Simulation summary

| compound | symmetry | case | theory | remark | V/N [Å^3/atom] | measured |
|---|---|---|---|---|---|---|
| Tl3AsS3 | R3m, No. 160 | 1.5 GPa | PET-OMAD-S (machine-learned potential) | - | 24 | Tl3AsS3 (R3m) at ambient pressure: volume = 26.41 Å³/atom (diffraction) |
| SnMoS3Se | P3m1, No. 156 | - | PBE+D3(BJ) | - | 20 | - |
| wurtzite indium antimonide | - | - | PBE | - | 36 | InSb (F-43m): volume = 34.12 Å³/atom (diffraction) |
| NbMoN2 | P3m1, No. 156 | - | SevenNet-l3i5 (machine-learned potential) | - | 11 | - |
| AlInGa4As6 | Cm | +3.6% biaxial strain in the (001) plane | PBE+D3(BJ) | - | 25 | - |
| Cs2PdC2 | P-3m1, No. 164 | - | rSCAN | - | 30 | volume = 29.02 Å³/atom (diffraction) |
| Ga3YN4 | P-43m, No. 215 | - | PBEsol | - | 13 | - |
| Mg2CdGe3O6 | Cm, No. 8 | 3 GPa | PBEsol | - | 13 | - |
| Hf2Zr3TaN6 | P3m1 | - | SevenNet-l3i5 (machine-learned potential) | - | 12 | - |
| InGa2AlO6 | R3 | - | PBEsol | - | 10 | - |
| AuCuIn2Sn4 | P-3m1, No. 164 | -2.4% biaxial strain parallel to (10-10) | PBEsol | - | 24 | - |
| IrPdGeSi | Pm | - | PET-OMat-S (machine-learned potential) | - | 16 | - |
| RuCuAl2 | Amm2, No. 38 | -1% biaxial strain parallel to (001) | PBEsol | - | 13 | - |
| Na2PtH6 | Fm-3m, No. 225 | +2% biaxial strain parallel to (001) | rVV10 | - | 11 | - |
| SrScGeH | P-6m2, No. 187 | - | r2SCAN | - | 21 | - |
| vacancy-ordered double perovskite rubidium hexachlorotellurate | - | - | PET-MAD-S 1.6 (machine-learned potential) | - | 30 | volume = 29.66 Å³/atom (diffraction) |
| Zr4Al2CO | P-31m | - | MACE-MPA-0 (machine-learned potential) | - | 17 | - |
| Ba2MgIrO6 | Fm-3m | at 5 GPa | PBE | not the ground state | 13 | - |
| SnGeSiO6 | P2 | - | rigid-ion Morse (force field) | - | 18 | - |
| CdZnSSe | P3m1 | - | LAK | - | 25 | - |
| AgBiTa4O12 | P-1, No. 2 | - | SevenNet-0 (machine-learned potential) | - | 19 | - |
| TaNb2MoC3 | R3m, No. 160 | - | PBE | - | 12 | - |
| GaAlAsSb | R3m | +2% biaxial strain in the (10-10) plane | PBE+D3 | - | 27 | - |
| InGa3SeS3 | P3m1, No. 156 | uniaxial strain ∥ [0001]: -2% | PBEsol+D3(BJ) | - | 22 | - |